First-principles data

Within DFT-PBE, YCe (space group No. 166) (remark: doubtful) is found to have a mean density of states in a window of roughly ±0.2 eV centred on E_F of 3.635 states/eV per atom.

A two-dimensional structure of chromium(III) oxychloride (biaxial in-plane strain ε = +1.6%) was studied in LDA (VWN), where its net magnetic moment μ equals 1.00 μB/atom.

Within PET-MAD-S 1.6 (machine-learned potential), YCd2Ge2 (space group P-3m1) is found to have a volume per atom of 23.2 Å³ per atom.

Ti₄CN₃ (space group No. 65) (under uniaxial strain of +3.6% in the [001] direction) was studied in DFT-PBE, where its longest N–X distance (X = first-shell neighbor) equals 2.176 Å and its mean lateral strain ε_lat equals -0.748 %.

zincblende boron antimonide was studied in DFT-PBE, where its ⟨ε_∞⟩ equals 11.45, its static refractive index n(0) averaged over directions equals 3.383 and its linear birefringence (e-ray index minus o-ray index) equals 0.000.

Within PET-OMAD-S (machine-learned potential), wurtzite zinc sulfide is found to have a volume per atom of 19.2 Å³ per atom. In experiments on ZnS (P63mc), the volume is 19.81 Å³/atom (diffraction).

Within DFT-PBEsol, ZnScInO₄ (space group No. 160) is found to have a formation energy per atom of -2.26 eV/atom.

Cu2CdWO4 (space group I4mm) (at 4 GPa) was studied in DFT-PBEsol, where its calculated E_gap equals 0.54 eV.

Within DFT-PBEsol, NaOs2O6 (space group Fd-3m) is found to have a volume per atom of 14.1 Å³ per atom.

Within DFT-PBEsol, ZrSi₂O₆ (space group No. 5) (under uniaxial strain of +2.4% in the [010] direction) is found to have a longest Zr–X distance (X = first-shell neighbor) of 1.948 Å and a mean lateral strain ε_lat of 0.091 %.

HoCo2S4 (space group P4/nbm) was studied in DFT-PBE, where its formation energy per atom equals -1.09 eV/atom.

Within PET-MAD-S 1.6 (machine-learned potential), PbCu₂Ag (space group No. 216) is found to have a formation energy per atom of 0.31 eV/atom.

Within DFT-r2SCAN, B3NPAs (space group Cm) is found to have a volume per atom of 10.4 Å³ per atom.

TaSbO₅ (space group No. 6) was studied in DFT-HSE06, where its calculated E_gap equals 2.55 eV.

NbZrN₂ (space group No. 187) (under uniaxial strain of +3.6% in the [11-20] direction) was studied in PET-OMat-S (machine-learned potential), where its volume per atom equals 11.7 Å³ per atom.

SiGe11 (space group P3m1) was studied in PET-OMAD-S (machine-learned potential), where its second-order elastic constant C44 equals 37.71 GPa.

Within DFT-r2SCAN, Ta₂Br (space group No. 12) is found to have a ρ_calc of 12.61 g/cm3, a mean nearest-neighbour distance of 2.680 Å, a length of lattice vector a of 5.172 Å, a cell length b of 3.427 Å, a c of 6.589 Å and a lattice parameter β (conventional cell) of 95.19 deg.

A two-dimensional structure of tin selenide was studied in DFT-PBEsol, where its orientationally averaged effective hole mass (harmonic average) equals 0.068 m0.

Na₅Cl₄Br (space group No. 166) (ε_biax = +1.2% in the (11-20) plane) was studied in PET-OMat-S (machine-learned potential), where its energy relative to the unstrained structure equals 0.909 meV/atom and its average in-plane stress (tensile positive) equals 0.496 GPa.

Within DFT-r2SCAN, double perovskite FeCrLa₂O₆ (space group No. 14) is found to have a net magnetic moment μ of 0.80 μB/atom.

AuCdIn8 (space group C222) was studied in SevenNet-l3i5 (machine-learned potential), where its lowest zone-center optical phonon frequency (negative if imaginary) equals 21.28 1/cm.

anatase-type SnO2 (space group I41/amd) (at 9 GPa) was studied in DFT-PBEsol, where its CBM effective mass equals 0.24 m0. Measurements on SnO2 (P42/mnm) at ambient pressure find an electron mass of 0.3 m_e (density-of-states).

wurtzite indium phosphide (under uniaxial strain of +2% in the [0001] direction) was studied in r2SCAN+D4, where its energy relative to the unstrained structure equals 3.815 meV/atom and its uniaxial tensile stress (negative in compression) equals 2.399 GPa.

In3AlB2P6 (space group Cm) was studied in DFT-PBE, where its volume per atom equals 20.0 Å³ per atom.